Calculated properties

Sr2MgWN4 (I-4) by hybrid DFT (HSE06) -> calculated band gap 3.75 eV
LuGeF7 (P21) by hybrid DFT (HSE06) -> calculated band gap 8.28 eV
Ag4CuI4Br (I-4) by hybrid DFT (HSE06) -> calculated band gap 2.37 eV
Y2SiCl2 (R-3m) by hybrid DFT (HSE06) -> calculated band gap 0.33 eV
LiCaSb (P63mc) by hybrid DFT (HSE06) -> calculated band gap 0.94 eV
K2Zn(CO3)2 (P-4) by hybrid DFT (HSE06) -> calculated band gap 5.40 eV
CaAs2O6 (P-31m) by hybrid DFT (HSE06) -> calculated band gap 5.78 eV
Li4CaSeS2 (R-3m) by hybrid DFT (HSE06) -> calculated band gap 3.93 eV
Tl3SeCl (Cmcm) by hybrid DFT (HSE06) -> calculated band gap 0.51 eV
Li6MgBr6Cl2 (R3m) by DFT (r2SCAN) -> calculated band gap 5.78 eV
Pd2CuGa (Cmcm) by DFT (r2SCAN) -> calculated band gap 0.00 eV
ordered Zr0.5Ti0.5O2 (Pc) by hybrid DFT (HSE06) -> calculated band gap 4.82 eV [experimental value: Zr0.5Ti0.5O2 (alloy, Pbcn): band gap = 3.65 eV (diffuse reflectance at room temperature)]